[GGA-PBEsol] TiMoN (I41md), [110] axis strained uniaxially by +2%: volume per atom = 12 Å³ per atom
[r²SCAN] BaCu2O3 (Cmmm), +0.5% biaxial strain in the (001) plane: volume per atom = 15 Å³ per atom
[r²SCAN] beta-lithium orthotantalate: volume per atom = 9 Å³ per atom [experimental value: volume = 9.39 Å³/atom (diffraction)]
[r2SCAN+rVV10] Pt2AgCu3 (P4/mmm): volume per atom = 14 Å³ per atom
[SevenNet-0+D3(BJ) (machine-learned potential)] Cs2UO2Cl4 (cesium uranyl chloride) (C2/m), (001) in-plane biaxial strain of +0.75%: volume per atom = 30 Å³ per atom [experimental value: unstrained Cs2UO2Cl4 (C2/m): volume = 28.39 Å³/atom (20 K, diffraction)]
[GGA-PBEsol] Li3CuCl6 (R3): volume per atom = 18 Å³ per atom
[rev-vdW-DF2] Hf3NbS8 (R-3m): volume per atom = 22 Å³ per atom
[MACE-MPA-0 (machine-learned potential)] Ir5NiSe8 (F-43m): volume per atom = 20 Å³ per atom
[AM05] CoPt6Sn (P4/mmm), +2% biaxial strain in the (001) plane: volume per atom = 15 Å³ per atom
[MS-PBEl] LaFeSi3 (I4mm), -1.5% uniaxial strain along [110]: volume per atom = 17 Å³ per atom
[r²SCAN] Ag2InGaSe4 (I-4): volume per atom = 28 Å³ per atom
[r²SCAN] Cs2BaCdAs2 (C2): volume per atom = 39 Å³ per atom
[PET-OMAD-S (machine-learned potential)] TaGe2 (tantalum digermanide) (Pnma): volume per atom = 17 Å³ per atom [experimental value: TaGe2 (P6222): volume = 15.79 Å³/atom (diffraction)]
[GGA-PBEsol] BaSrNi2Sn2 (Cm), (001) in-plane biaxial strain of +1.5%: volume per atom = 25 Å³ per atom
[GGA-PBEsol] SrNbNO2 (P4/mmm): volume per atom = 13 Å³ per atom
[HSE06+D3] Hf4SnS3Se7 (P3m1), [1-100] axis strained uniaxially by -0.8%: volume per atom = 25 Å³ per atom
[GGA-PBEsol] CoPdAu2Sn4 (C2/m), (100) in-plane biaxial strain of -0.8%: volume per atom = 20 Å³ per atom
[HSE06+D3] C4H6Cl10Ge4 (P-1): volume per atom = 21 Å³ per atom
[r²SCAN] Nb4AlGeC2 (P-6m2): volume per atom = 14 Å³ per atom
[GGA-PBEsol] Zr2Ir2Al3Ga (Cm): volume per atom = 17 Å³ per atom
[rSCAN] BaSrZr2O6 (Imm2), [100] axis strained uniaxially by -1%: volume per atom = 14 Å³ per atom
[PET-OMAD-S (machine-learned potential)] Hg2GeSe4 (I-42m): volume per atom = 28 Å³ per atom [experimental value: Hg2GeSe4 (I-4): volume = 25.87 Å³/atom (150 K, diffraction)]
[HSE06] CdZn7 (Fm-3m): volume per atom = 16 Å³ per atom
[rVV10] C7H6As2 (P21): volume per atom = 12 Å³ per atom
[LDA] SnCl2 (stannous chloride) (Fm-3m): volume per atom = 25 Å³ per atom [experimental value: SnCl2 (Pnma): volume = 26.49 Å³/atom (diffraction)]
[r²SCAN] C14 TaCo2 (P63/mmc), (10-10) in-plane biaxial strain of +2.4%: volume per atom = 13 Å³ per atom [experimental value: unstrained TaCo2 (Fd-3m): volume = 12.59 Å³/atom (diffraction)]
[LDA] SnPtS2Te2 (P2/m): volume per atom = 24 Å³ per atom
[HSE06+D3] C4H20Cl6Ir2O6 (P-1), under 4 GPa pressure: volume per atom = 10 Å³ per atom
[GGA-PBEsol] HgO (Pm-3m): volume per atom = 13 Å³ per atom [experimental value: HgO (Imm2): volume = 16.13 Å³/atom (diffraction)]
[MACE-MPA-0 (machine-learned potential)] Ag2P2O7 (C2/m): volume per atom = 14 Å³ per atom
[MACE-MPA-0 (machine-learned potential)] PtO2 (Pa-3), -2.4% biaxial strain in the (111) plane: volume per atom = 10 Å³ per atom
[HSE06] Zr3AlN (Cmcm), [010] axis strained uniaxially by +3%: volume per atom = 18 Å³ per atom